PET-OMAD-S+D3(BJ) (machine-learned potential) predicts that BaSr2Sn3O9 (P4/mmm) (+1.6% biaxial strain in the (001) plane) has a strain energy of 7.188 meV atom⁻¹ and a mean in-plane stress σ∥ (positive = tensile) of 5.195 GPa.

DFT-PBEsol gives LiMn4O8 (R-3m, No. 166) a calculated Eg of 0.0 eV.

DFT-PBE predicts that CuSn5O6 (Cm, No. 8) has a calculated Eg of 0.0 eV.

DFT-PBE gives In3AlN2Sb2 (Cmm2) a mean atomic volume of 23 Å^3/atom.

DFT-r2SCAN predicts that ordered Zr0.5Ti0.5Ge (P-6m2, No. 187) (P-6m2 before relaxation) has a heat of formation of -0.7 eV atom⁻¹.

DFT-PBE predicts that CaMnAsBi (I-4m2) (on the lattice of BaMnAsBi) (remark: doubtful) has a DOS within ~0.2 eV of EF of 0.343 states/eV per atom.

DFT-PBEsol predicts that ordered ScIn0.5Ga0.5O3 (R3, No. 146) has a cell parameter a of 5.272 Å, a unit-cell parameter c of 14.18 Å, a volumetric mass density of 5.405 g cm⁻³ and an average nearest-neighbour interatomic distance of 2.017 Å.

DFT-PBE predicts that CrSi2 (Fm-3m, No. 225) has a DOS within ~0.2 eV of EF of 0.668 states/eV per atom, a Fermi-surface average of vF of 4.787 10⁵ m/s, a spin polarization ratio near the Fermi energy of -7.03 %, a largest local magnetic moment (spin contribution) of 2.442 μ_B and a ΔE relative to P6422 of 533.1 meV atom⁻¹.

PBE0@PBE predicts that Rb4PtPdC4 (P-3m1, No. 164) (biaxial ε∥ = +1.5%, (0001) plane) has a calculated Eg of 3.0 eV.

Measurements on LaNiIn4 (Cmcm) find a volume of 22.78 Å³/atom (diffraction). DFT-PBE gives LaNiIn4 (Cmcm, No. 63) a mean atomic volume of 23 Å^3/atom.

DFT-PBE predicts that GaAlO3 (R3m) has a mh* (harmonic average over directions) of 0.798 m_e.

DFT-PBEsol predicts that BaPd2Bi2 (P4/mmm) has a mean atomic volume of 27 Å^3/atom.

DFT-PBEsol predicts that Au3CuSn4 (C2/m, No. 12) (biaxial ε∥ = +1%, (001) plane) has a mean atomic volume of 22 Å^3/atom.

PET-OMAD-S (machine-learned potential) gives Zn3S2Te (I-4m2) a C44 of 36.61 GPa, a Poisson's ratio (Voigt–Reuss–Hill average) of 0.308, a longitudinal sound velocity vl (polycrystalline) of 4.581 km s⁻¹, a S-wave velocity of the polycrystalline material of 2.413 km s⁻¹ and a θD from elastic constants of 286.9 K.

DFT (LDA) predicts that GeNb3C3Sn (Pmm2, No. 25) (remark: doubtful: it includes the strain energy of another functional's geometry) has a heat of formation of 0.5 eV atom⁻¹.

DFT-PBEsol predicts that YGaO3 (R-3, No. 148) (R-3 ordering, 71% unlike pairs) has a volumetric mass density of 5.791 g cm⁻³ and an average nearest-neighbour interatomic distance of 2.016 Å.

revPBE gives PdNiSi (Amm2, No. 38) (remark: doubtful: it includes the strain energy of another functional's geometry) a heat of formation of -0.5 eV atom⁻¹.

DFT-PBE gives Cs2PbGeI6 (P4/mmm, No. 123) a cell parameter a of 6.240 Å, a unit-cell parameter c of 12.40 Å, a volumetric mass density of 4.494 g cm⁻³ and an average nearest-neighbour interatomic distance of 3.307 Å.

PBE+D3(BJ) predicts that WZrS2Te2 (Pm, No. 6) has a volumetric mass density of 7.032 g cm⁻³, an average nearest-neighbour interatomic distance of 2.585 Å, a cell parameter a of 6.158 Å, a b-axis length of 3.400 Å, a unit-cell parameter c of 13.49 Å and a conventional unit cell angle β of 96.40 °.

PBE0 gives HfSnSi2O8 (P2, No. 3) a calculated direct gap Eg,dir of 6.189 eV.

Experiment gives unstrained Sb2S3 (Pnma) a smallest direct gap of 1.72 eV (single crystal, direct, optical absorption). PBE0 gives Sb2S3 (Pnma, No. 62) (+1.5% [010] uniaxial strain, lateral dimensions fixed) a calculated direct gap Eg,dir of 2.504 eV.

GFN1-xTB (tight binding) predicts that InGa2BAs4 (P3m1, No. 156) (remark: without LO-TO splitting) has a top zone-centre optical mode of 562 1/cm.

rev-vdW-DF2 gives CuBiS3 (R-3c, No. 167) (at 6 GPa) (remark: doubtful) a DOS within ~0.2 eV of EF of 0.415 states/eV per atom.

DFT-r2SCAN gives CoPtSi2 (P4/mmm, No. 123) (remark: doubtful: it includes the strain energy of another functional's geometry) a heat of formation of -0.2 eV atom⁻¹.

As measured, HfO2 (phase not stated) at ambient pressure has a band gap of 5.9 eV. GW (G0W0@PBE) gives rutile HfO2 (P42/mnm, No. 136) (at 3 GPa) a calculated Eg of 5.5 eV.

DFT (LDA) predicts that Fe4Pd (Fmmm, No. 69) (keeping the Fe4Ni lattice) has a net magnetization of 1.8 μ_B/atom.

DFT-HSE06 predicts that AcBr3 (P63/m, No. 176) has a calculated direct gap Eg,dir of 5.201 eV.

When Tc (P63/mmc) is measured, the volume is 14.30 Å³/atom (diffraction). PET-OMAD-S (machine-learned potential) gives hcp Tc (P63/mmc, No. 194) a mean atomic volume of 14 Å^3/atom.

Stillinger-Weber (force field) gives ordered Hg0.5Zn0.5Te (P3m1, No. 156) (remark: without LO-TO splitting) a top zone-centre optical mode of 266 1/cm.

DFT-HSE06 predicts that a 2D sheet of SnCdSSe (biaxial in-plane strain ε = -1.6%) has a calculated direct gap Eg,dir of 0.886 eV.

DFT (LDA) predicts that Pt3Al7 (Im-3m, No. 229) (biaxial ε∥ = -1%, (110) plane) has a calculated Eg of 0.0 eV.

LAK gives Sc2YAl3N6 (C2/m, No. 12) a mh* (harmonic average over directions) of 0.359 m_e.